DFT results

1. ScVO8Se2 (P21/c, No. 14): r2SCAN meta-GGA hole effective mass along b 1.9 m₀, hole effective mass at 2 degrees from the crystallographic c direction 2.6 m₀, hole effective mass at 2° from the normal to the bc plane 9.7 m₀
2. ThPbF6 (P2/c, No. 13): r2SCAN+rVV10 electron occupation of the 5f subshell per thorium atom 0.5, centroid of the occupied Th 5f PDOS (E_VBM = 0) -2.53 eV, electron occupation of the 2p subshell per fluorine atom 5.5, centroid of the occupied F 2p PDOS (E_VBM = 0) -2.42 eV
3. MgFe2(PO4)2(OH)2·8H2O (P-1, No. 2): r2SCAN+U cell volume per atom 8.5 A^3/atom [measured: volume 8.58 Å³/atom (diffraction)]
4. Sc3WO7 (C2221): r2SCAN+U ∂Eg/∂p 8.5 meV/GPa, computed hydrostatic deformation potential of the gap (dE_g/dlnV) -1.41 eV, computed direct band gap deformation potential ∂Eg,dir/∂ln V -1.67 eV, d ln μ/d ln V of the magnetic moment μ 0.18, bulk modulus 167 GPa
5. Sr2GaSiP (P21/m): r2SCAN+rVV10 E_hull 102 meV/atom, cohesive energy per atom 3.84 eV per atom, theoretical density 3.63 g/cm^3
6. PtNi3Y2Ge4 (P-4m2, No. 115): r2SCAN meta-GGA electron occupation of the 4d subshell per yttrium atom 2.2, occupied Y 4d band centre relative to EF -2.88 eV, electron occupation of the 3d subshell per nickel atom 8.9, occupied Ni 3d band centre relative to EF -2.37 eV, electron occupation of the 5d subshell per platinum atom 9.0, occupied Pt 5d band centre relative to EF -4.16 eV
7. CuS3O9 (Cc, No. 9): r2SCAN meta-GGA closest S–O contact distance 1.42 Å, closest Cu–O contact distance 1.96 Å
8. AuRaF6 (P-1, No. 2): r2SCAN meta-GGA electron effective mass along a direction 4° from [110] 16 m₀, electron effective mass along a direction 9° from [1−11] 30 m₀
9. PdCoP (P4/nmm, No. 129): r2SCAN meta-GGA Vzz(Co) -1.73 ×10²¹ V/m², EFG asymmetry (Co) 0.00, abs(CQ) for Co 17.6 MHz, highest nuclear quadrupole resonance frequency of cobalt 3.77 MHz, Vzz(P) -1.46 ×10²¹ V/m², EFG asymmetry (P) 0.00
10. KSr2USe5 (Immm): r2SCAN+rVV10 cell volume per atom 33.1 A^3/atom
11. CaAsP2 (P-1, No. 2): r2SCAN meta-GGA electron occupation of the 4s subshell per arsenic atom 1.7, occupied As 4s band centre relative to EF -11.05 eV, electron occupation of the 4p subshell per arsenic atom 3.8, occupied As 4p band centre relative to EF -3.35 eV, electron occupation of the 3p subshell per phosphorus atom 3.7, occupied P 3p band centre relative to EF -4.24 eV
12. ZnCoCaP (P4/nmm, No. 129): r2SCAN meta-GGA width of the photon-energy range with hyperbolic dispersion 0.02 eV, avg. Im ε_inter for λ from 800 to 2500 nm 36
13. Ni9MoSc2 (P4/mmm, No. 123): r2SCAN meta-GGA interband part of Im ε(ω) at a photon energy of 3 eV 22, interband part of Im ε(ω) at a photon energy of 5 eV 8.0
14. Ti4LaS8 (R-3m, No. 166): HSE06 hybrid DFT computed band-gap energy 0.00 eV
15. magnesium molybdate (MgMoO4) (C2/c, No. 15): r2SCAN + SOC valence-band spin-splitting energy 0.00 meV, valence-band spin-splitting coefficient α 0.00 eV Å, conduction-band spin splitting 0.00 meV, conduction band spin splitting parameter αc 0.00 eV Å
16. TaSeS (R3m, No. 160): r2SCAN+rVV10 C11 184 GPa, C12 58.9 GPa, C13 7.4 GPa, C33 48.2 GPa, C44 10.7 GPa, C14 2.3 GPa
17. Ta2Cr3B4 (P21/c): r2SCAN meta-GGA CIE L* 76, CIELAB a* 1, color parameter b* 3, chroma in the CIE L*a*b* colour space 3
18. LiPuBe2H8 (P-3): r2SCAN meta-GGA saturation magnetisation μ_0M_s 0.53 T, degree of spin polarisation at the Fermi energy 100 %
19. C12H12N2O4 (Cc): HSE06 hybrid DFT computed minimum direct energy gap 4.52 eV, computed energy gap including spin-orbit interaction 4.45 eV
20. AcPaPt2Ge2 (P-3m1): r2SCAN meta-GGA closest Pt–Ge contact distance 2.54 Å, closest Pa–Ge contact distance 3.06 Å, closest Ac–Pt contact distance 3.37 Å
21. Ti3Ga2Al3 (Pmmm): r2SCAN meta-GGA interband part of Im ε(ω) at a photon energy of 0.5 eV 48, interband part of Im ε(ω) at a photon energy of 0.75 eV 38, interband part of Im ε(ω) at a photon energy of 1 eV 27, interband part of Im ε(ω) at a photon energy of 1.25 eV 26, interband part of Im ε(ω) at a photon energy of 1.5 eV 23, interband part of Im ε(ω) at a photon energy of 2 eV 21
22. Sn2Zr5Ge2 (Cmce, No. 64): r2SCAN meta-GGA avg. Im ε_inter for λ from 800 to 2500 nm 29
23. MgAg12Al6 (R-3): r2SCAN meta-GGA interband part of Im ε(ω) at a photon energy of 0.5 eV 157, interband part of Im ε(ω) at a photon energy of 0.75 eV 74, interband part of Im ε(ω) at a photon energy of 1 eV 41, interband part of Im ε(ω) at a photon energy of 1.25 eV 30, interband part of Im ε(ω) at a photon energy of 1.5 eV 25, interband part of Im ε(ω) at a photon energy of 2 eV 18
24. Co3Li5O8 (C2/m, No. 12): r2SCAN+U shifted to the HSE06 gap refractive index extrapolated to infinite wavelength 2.46, high-frequency dielectric constant ε∞ 6.06, real refractive index (589 nm) 2.77, static electronic birefringence 0.395, birefringence at 589 nm 0.677, optical absorption edge at 1 μm⁻¹ (direct transitions only) 2.32 eV
25. V4PbSe8 (C2/m, No. 12): r2SCAN meta-GGA V-projected spin moment magnitude from a calculation with spin-orbit coupling 1.56 Bohr magnetons, total spin magnetic moment with spin-orbit coupling 6.03 μB per formula unit
26. Rh2NiHf (P4/mmm, No. 123): r2SCAN meta-GGA Ni-projected spin moment magnitude from a calculation with spin-orbit coupling 0.62 Bohr magnetons, Rh-projected spin moment magnitude from a calculation with spin-orbit coupling 0.27 Bohr magnetons, total spin magnetic moment with spin-orbit coupling 0.94 μB per formula unit
27. Sn2Mg4Ca (P42/mnm, No. 136): r2SCAN meta-GGA electronic density of states N(EF) with SO coupling 0.36 per eV per atom
28. PtS6Br2 (P-1, No. 2): r2SCAN+rVV10 formation energy from the elements -0.12 eV per atom
29. Rb2CuMgF6 (P4/mmm): HSE06 hybrid DFT computed minimum direct energy gap 3.18 eV
30. Rb3Pu3SnTe8 (R-3m): r2SCAN+rVV10 Vzz(Rb) -3.35 ×10²¹ V/m², EFG asymmetry (Rb) 0.24, abs(CQ) for Rb 10.8 MHz, highest nuclear quadrupole resonance frequency of rubidium 5.46 MHz, Vzz(Sn) -2.46 ×10²¹ V/m², EFG asymmetry (Sn) 0.00
31. Tm2NdTl3Se6 (C2/m, No. 12): r2SCAN+rVV10 closest Tm–Se contact distance 2.83 Å, closest Nd–Se contact distance 2.94 Å, closest Tl–Se contact distance 3.24 Å
32. RuCuLi2F8 (Cmmm, No. 65): r2SCAN shifted to the HSE06 gap refractive index n along [100] at λ = 589 nm 1.70, refractive index at 589 nm for light polarized along b 1.58, index of refraction along c at a wavelength of 589 nm 1.80